Compound; Space group; Method; Remark; Result; measured
Sr₂Fe₃O₃S₂; No. 55; a test of r2SCAN's magnetic order (no splitting calculated); -; mean altermagnetic splitting in HSE06 0.000 eV; -
Sc₅GeSi₂; No. 63; r²SCAN; -; volume 20 Å³ per atom; -
Li₄Ag₂In; No. 10; r2SCAN+rVV10; -; volume 17 Å³ per atom; -
alpha-ZnAl₂S₄; -; DD-r2SCANH with spin-orbit coupling; -; excess of the least direct gap over the band gap by DD-r2SCANH 0.00 eV; -
Fe₅N; No. 87; r²SCAN; -; formation energy 0.0 eV per atom; -
BaCa3; P4/mmm; r²SCAN; -; formation energy 0.0 eV per atom; -
tetragonal ZrOS; -; r2SCAN+D4; -; volume 14 Å³ per atom; ZrOS (P213): volume 15.40 Å³/atom (diffraction)
Nb₅B₂P; No. 140; PBEsol; -; "density 7.90 g/cm³; states at Fermi level 0.23 per eV per atom"; -
Cs₂SnI₂Cl₄; No. 139; DD-r2SCANH with spin-orbit coupling; -; excess of the least direct gap over the band gap by DD-r2SCANH 0.00 eV; -
Sr2Ni3Sb2O12; P312; r²SCAN; the magnetic order is undecided; magnetic moment 0.0 μB per atom; -
Yb₃ZrF₁₀; No. 63; PBE0; -; formation energy -3.9 eV per atom; -
Rb₃SeS₂; No. 157; r2SCAN+rVV10; -; volume 35 Å³ per atom; -
BiTe₂S; No. 63; optB86b-vdW; -; "density 7.34 g/cm³; energy above competing phases 127 meV/atom; states at Fermi level 0.32 per eV per atom"; -
K₃La₃Te₂S₄; No. 166; r²SCAN; -; electronic permittivity by r2SCAN 5.00; -
(C₆H₂O₂Cl₂)(Cl₂); No. 2; r2SCAN+D4; -; formation energy -0.2 eV per atom; -
Ca₂PH; No. 166; r²SCAN; -; electronic permittivity by r2SCAN 6.07; -
Na₃FeO₃; No. 2; r²SCAN; -; "density 2.98 g/cm³; cohesive energy 3.99 eV/atom"; -
Zr₅VSb₃; No. 193; PBE; -; formation energy -0.5 eV per atom; -
RbFeZnAs2; Cmme; r2SCAN+rVV10; -; formation energy -0.4 eV per atom; -
Li₄Cr₂TcO₇; No. 8; r2SCAN+rVV10; -; calculated band gap 1.3 eV; -
SrPt₃Si₂; No. 191; r²SCAN; -; formation energy -0.9 eV per atom; -
Pt₃Tl₂Sn; No. 194; r2SCAN+rVV10; -; "density 14.57 g/cm³; cohesive energy 4.64 eV/atom; states at Fermi level 0.35 per eV per atom"; -
Tl₃Fe₂Cl₉; No. 164; PBE+U; -; density 4.60 g/cm³; -
LiPrPtSn; No. 58; r²SCAN; -; "density 8.55 g/cm³; energy above competing phases 93 meV/atom; states at Fermi level 0.31 per eV per atom"; -
TaV2N2; P63/mmc; r²SCAN; -; "largest atomic moment 1.07 μB; magnetisation 0.00 T; size of the spin polarisation at Fermi level 0.0 %; lead of parallel spins over the best other order -51 meV per magnetic atom"; -
TiFeRu₂; No. 225; PBE; -; formation energy -0.3 eV per atom; -
La3Sn2Si; C2/m; r²SCAN; -; "lowest plasma frequency of any direction 1.44 eV; highest plasma frequency of any direction 2.39 eV; root-mean-square Fermi velocity 2.78 10⁵ m/s; resistivity times mean free path 42.7 10⁻¹⁶ Ω m²; resistivity times mean free path, along the best axis 28.3 10⁻¹⁶ Ω m²; resistivity times mean free path, along the worst axis 68.2 10⁻¹⁶ Ω m²"; -
Ca₆WMoO₁₂; No. 146; r²SCAN; -; volume 13 Å³ per atom; -
Fe(O₂)F₆; No. 2; r2SCAN+rVV10; -; calculated band gap 1.1 eV; -
Zr₂Co₄AlSn; No. 123; PBE; -; formation energy -0.5 eV per atom; -
Nb₂Ni₉Zn; No. 164; PBEsol; -; magnetic moment 0.0 μB per atom; -
MnF₃; No. 15; r2SCAN+U; -; energy above competing phases -82 meV/atom; -